DFT results

Compound  Space group  Case  Functional  Remark  Result  experimental value
cubic RhFe7  Fm-3m  at the lattice parameters of RhNi7  r²SCAN  -  mean NN distance 2.500 Å; average of the 12 shortest interatomic distances from the Fe site 2.500 Å  -
tetragonal BePb3S4  I-42m  -  PBEsol  -  wavenumber of the lowest-lying optical phonon at the Brillouin zone centre (negative if imaginary) -53.19 cm⁻¹  -
monoclinic BaPbHgO2Cl2  Cm  at the lattice parameters of BaPbHgO2Br2  DD-r2SCANH  -  calculated energy gap 5.11 eV  -
Co2Ag  I4/mmm  -  r²SCAN  doubtful: it relaxed to a cell whose proportions differ from the given one's by over 8%  second-order elastic constant C12 89.66 GPa; second-order elastic constant C13 137.5 GPa; second-order elastic constant C33 166.6 GPa; second-order elastic constant C44 85.52 GPa; maximum site-projected spin moment 1.959 μB; Poisson's ratio (Voigt–Reuss–Hill average) 0.342  -
NbPt3  Pm-3m  -  HSE06  -  density of states N(E) averaged over approximately E_F ± 0.2 eV 1.094 states/eV per atom; mean carrier speed at the Fermi energy 3.085 10⁵ m/s  -
MgBeCd4Se6  P3m1  -  PBEsol  -  harmonic average of the effective mass of holes over crystal directions 0.248 m0  -
orthorhombic La2BiTe  Cmme  -  r2SCAN+SOC  -  density of states N(E) averaged over approximately E_F ± 0.4 eV 0.518 states/eV per atom  -
cubic BeTiIrAl  F-43m  -  PBEsol  -  E_f -0.66 eV per atom  -
trigonal In7GaSe4S4  P3m1  under uniaxial strain of +1.5% in the [0001] direction  HSE06+D3  -  calculated energy gap 1.55 eV  -
cubic Pd6Cu2B  Fm-3m  biaxial ε_∥ = +3%, (001) plane  MACE-MPA-0 (machine-learned potential)  -  volume 14.4 Å³/atom  -
InAl3P4  Amm2  +2% biaxial strain in the (100) plane, other dimensions held  PBEsol  -  strain energy E_s 9.967 meV/atom; mean biaxial stress (tension positive) 3.584 GPa  -
C6H6N2O5  P21/c  at 2 GPa  rVV10  -  calculated energy gap 2.39 eV  -
orthorhombic NbIr2Co  Ama2  -  PBEsol  -  density of states N(E) averaged over approximately E_F ± 0.2 eV 0.593 states/eV per atom; energy difference ΔE with respect to the Cmcm phase 19.99 meV/atom  -
TiTaRu3Al3  Pmm2  -  HSE06  -  calculated energy gap 0.00 eV  -
Au5Al  P4/mmm  +0.8% biaxial strain in the (001) plane  PBEsol  -  density of states N(E) averaged over approximately E_F ± 0.2 eV 0.288 states/eV per atom; strain energy E_s 1.019 meV/atom; mean biaxial stress (tension positive) 1.222 GPa  -
CrPSe4  C2/m  -  r2SCAN+rVV10  -  E_f -0.36 eV per atom  -
tetragonal Ca2SnS2Se2  I4/mmm  -  r²SCAN  -  volume 26.1 Å³/atom  -
R-niobium pentoxide  C2/m  biaxial ε_∥ = -0.75%, (100) plane  PBEsol  -  volume 13.8 Å³/atom  unstrained Nb2O5 (C2/m): volume 14.64 Å³/atom (diffraction)
tetragonal In4NPAs2  P-4m2  -  GFN1-xTB (tight binding)  without LO-TO splitting  maximum zone-center phonon frequency (no LO-TO splitting) 370 cm⁻¹  -
monoclinic Nb2PbO6  C2/c  -  r²SCAN  -  average of the 4 shortest interatomic distances from the Pb site 2.383 Å  -
monoclinic Ca3MgGe6  Pm  -  r²SCAN  -  volume 26.5 Å³/atom  -
monoclinic cobalt(III) selenide (Co2Se3)  P2_1/m  -  r²SCAN  -  volume 17.3 Å³/atom  -
Ga5Al3N6As2  Cm  -  PET-OMat-S (machine-learned potential)  -  wavenumber of the lowest-lying optical phonon at the Brillouin zone centre (negative if imaginary) 76.43 cm⁻¹  -
rhombohedral Ta2Co3Ag2  R3m  -  r²SCAN  -  density of states N(E) averaged over approximately E_F ± 0.2 eV 0.776 states/eV per atom; spin polarization near the Fermi level -27.36 %; maximum site-projected spin moment 2.088 μB  -
rhombohedral LaSc3O6  R-3  -  r²SCAN  -  photon energy at which the absorption coefficient reaches 10 μm⁻¹ 4.837 eV; reflectance (589 nm) 12.55 %; RI at 589 nm 2.097; optical constant k at λ = 589 nm 0.000; RI at 193 nm 2.431; optical constant k at λ = 193 nm 1.090  -
tetragonal lead dioxide (PbO2)  I4_1/amd  -  r2SCAN+D3(BJ)  doubtful: the gap is so narrow that the bands may be crossed or inverted  calculated energy gap 0.13 eV  PbO2 (β, P42/mnm): optical gap 1.7 eV
HfCrCN  P3m1  -  PBEsol+DMFT  not the ground state  largest long-lived d-shell local moment in the paramagnetic state 2.383 μB; max. instantaneous d moment 2.754 μB  -
CaZnCdTeO6  R3  -  HSE06  -  volume 12.5 Å³/atom  -
rhombohedral Sn4Si3  R3m  -  PET-OMat-S (machine-learned potential)  -  volume 29.1 Å³/atom  -
orthorhombic NiCo  Pmma  at p = 9 GPa  MACE-MPA-0 (machine-learned potential)  -  volume 10.5 Å³/atom  -
Sr2CoO3Cl  P4/nmm  spins alternating (100) planes  PBEsol  -  net magnetic moment μ 0.00 μ_B/atom  -
Mg7ZnO8  R-3m  -  PBEsol  -  conduction-band effective mass 0.45 m0  -